Calculations on Hf$_2$Si [I4/mcm, #140] with a learned potential, Reuss's bound at 300 K, on a structure that the potential relaxed and DFT didn't yield a Reuss bulk modulus at 300 K from a machine-learning interatomic potential of 143.3 GPa.
Calculations on NaMn$_3$AlO$_8$ [R-3m, #166] with a learned potential, Reuss's bound at 300 K, on a structure that the potential relaxed and DFT didn't yield a Reuss bulk modulus at 300 K from a machine-learning interatomic potential of 123.5 GPa.
Calculations on MoTcP2 [P-6m2] with a learned potential, Reuss's bound at 300 K, on a structure that the potential relaxed and DFT didn't yield a Reuss bulk modulus at 300 K from a machine-learning interatomic potential of 224.9 GPa.
With a learned potential, Reuss's bound at 300 K, on a structure that the potential relaxed and DFT didn't, we obtain for B19 WIr a Reuss bulk modulus at 300 K from a machine-learning interatomic potential of 346.1 GPa.
With a learned potential, Reuss's bound at 300 K, on a structure that the potential relaxed and DFT didn't, we obtain for YAlO3 [Pnma] a Reuss bulk modulus at 300 K from a machine-learning interatomic potential of 206.2 GPa. In the lab, it shows a bulk modulus of 192 GPa (isothermal equation of state from diffraction to 8.8 GPa).